Computed values

Crystal; Space group; Functional; Remark; Result; lab value
Ca2LaCuSe4; #63; HSE06; -; "calculated minimum direct band gap 2.09 eV; calculated band gap with SOC 1.61 eV"; -
MgSn2O2(PO4)2; #43; r²SCAN; -; "calculated minimum direct band gap 3.62 eV; calculated band gap with SOC 3.63 eV"; -
AgPdIrF6; #102; HSE06; -; calculated minimum direct band gap 1.61 eV; -
YAsS3; #40; r2SCAN+rVV10; -; calculated minimum direct band gap 1.84 eV; -
MgIn2S4; #166; r2SCAN+rVV10; -; calculated minimum direct band gap 1.46 eV; -
LiCuP2O6; #15; HSE06; -; "calculated minimum direct band gap 4.27 eV; calculated band gap with SOC 4.06 eV"; -
LaCuMg2Se4; #63; r²SCAN; -; calculated minimum direct band gap 1.70 eV; -
Ge3Te2Se; #156; GW (G0W0 from r2SCAN); -; "calculated minimum direct band gap 0.88 eV; quasi-particle pole strength at the valence band top 0.77; quasiparticle weight at the conduction band minimum 0.77; calculated band gap with SOC 0.59 eV; calculated direct gap Eg,dir with spin-orbit coupling included 0.84 eV"; -
Ba2NdAlO5; P21; HSE06; 4f levels left out; calculated minimum direct band gap 5.33 eV; -
KYSeS; #160; HSE06; -; "calculated minimum direct band gap 3.73 eV; calculated band gap with SOC 2.80 eV; calculated direct gap Eg,dir with spin-orbit coupling included 3.68 eV"; -
NaInWF6; #163; HSE06; -; calculated minimum direct band gap 1.89 eV; -
PbLaBr5; #11; r2SCAN+rVV10; -; "calculated minimum direct band gap 3.30 eV; calculated band gap with SOC 2.86 eV"; -
C11H16O3; C2221; HSE06; -; "calculated minimum direct band gap 7.66 eV; calculated band gap with SOC 7.66 eV"; -
ZnO2; Pa-3; GW (G0W0 from r2SCAN); -; "calculated minimum direct band gap 5.28 eV; quasi-particle pole strength at the valence band top 0.78; quasiparticle weight at the conduction band minimum 0.81; calculated band gap with SOC 5.11 eV; calculated direct gap Eg,dir with spin-orbit coupling included 5.28 eV"; ZnO2 (Pa-3): band gap = 4.6 eV (nanostructure, optical absorption)
Ba(PF6)2; #1; r2SCAN+rVV10; -; calculated minimum direct band gap 8.52 eV; -
BeSnAsP; #24; GW (G0W0 from r2SCAN); -; "calculated minimum direct band gap 1.73 eV; quasi-particle pole strength at the valence band top 0.78; quasiparticle weight at the conduction band minimum 0.79; calculated band gap with SOC 1.52 eV; calculated direct gap Eg,dir with spin-orbit coupling included 1.67 eV"; -